r²SCAN+rVV10 run on LaPt3S4 (space group Pmmm) finished: computed band gap = 0.00 eV
DD-r²SCANH with spin-orbit coupling run on RbBr2F (space group P4/nmm) finished: computed band gap = 4.45 eV
HSE06 run on Li2PdF4 (space group P2_1/c) finished: computed band gap = 2.60 eV
HSE06 run on SrAu2O2 (space group I4_1/amd) finished: computed band gap = 2.22 eV
an optimally tuned hybrid with spin-orbit coupling run on chalcopyrite CuGaS2 finished: computed band gap = 2.32 eV; vs measured: band gap 2.43 eV (chalcopyrite, direct)
r²SCAN+rVV10 run on BaIBr (space group Pnma) finished: computed band gap = 3.87 eV; vs measured: band gap 5.58 eV (measured exciton peak)
HSE06 run on ZnIn2S4 (space group P2_1/m) finished: computed band gap = 2.49 eV; vs measured: ZnIn2S4 (phase not stated): band gap 2.59 eV
HSE06 run on HgSnF6 (space group R-3) finished: computed band gap = 4.52 eV
DD-r²SCANH with spin-orbit coupling run on CsLiF2 (space group C2/c) finished: computed band gap = 11.74 eV
r²SCAN+rVV10 run on MgCl2 (space group P4_2/nmc) finished: computed band gap = 5.60 eV; vs measured: MgCl2 (R-3m): band gap 9.2 eV
HSE06+D3 run on LiReO2F4 (space group P-42_1m) finished: computed band gap = 5.18 eV
DD-r²SCANH with spin-orbit coupling run on As2O5 (space group C2/c) finished: computed band gap = 5.31 eV
optB86b-vdW run on WSe2 (space group P-62c) finished: computed band gap = 1.23 eV; vs measured: WSe2 (2H): band gap 1.2 eV (bulk)
HSE06 run on ThCuAsO (space group P4/nmm) finished: computed band gap = 0.00 eV
DD-r²SCANH with spin-orbit coupling run on KAgO (space group I4/mmm) finished: computed band gap = 3.89 eV
HSE06 run on LaPoF (space group P63/mmc) finished: computed band gap = 1.27 eV
r2SCAN run on Ac2PtAs (space group P4/mmm) finished: computed band gap = 0.00 eV
HSE06 run on PbHfF8 (space group I-4m2) finished: computed band gap = 4.45 eV
DD-r²SCANH with spin-orbit coupling run on scheelite-type PbWO4 (space group I4_1/a) finished: computed band gap = 4.92 eV; vs measured: band gap 3.9 eV (scheelite)
r2SCAN run on Gd2Pt6Cu2B (space group Amm2) finished: computed band gap = 0.00 eV
HSE06 run on LaCuS2 (space group R-3m) finished: computed band gap = 3.32 eV
HSE06 run on La2ZrS5 (space group Pnma) finished: computed band gap = 1.87 eV
r2SCAN run on IrGaSn (space group Cmce) finished: computed band gap = 0.00 eV
vdW-DF3-opt2 run on Cs3Br2 (space group R-3m) finished: computed band gap = 0.00 eV
DD-r²SCANH with spin-orbit coupling run on In(HCO2)2(OH) (space group I-42d) finished: computed band gap = 8.68 eV
HSE06 run on K4In2O3 (space group C2/m) finished: computed band gap = 1.19 eV
r2SCAN run on Hf5Cd2Sn3B6 (space group R3m) finished: computed band gap = 0.00 eV
HSE06 run on BAs (space group P63mc) finished: computed band gap = 1.91 eV; vs measured: BAs (zincblende, F-43m): band gap 1.82 eV
r2SCAN run on Mg2CuAs2 (space group P3m1) finished: computed band gap = 0.00 eV
DD-RSH-CAM with spin-orbit coupling run on CdBr (space group I4/mmm) finished: computed band gap = 2.14 eV
r2SCAN run on LiTi2(PO4)3 (space group R-3c) finished: computed band gap = 2.99 eV
HSE06 run on KLaF4 (space group I4_1/amd) finished: computed band gap = 9.25 eV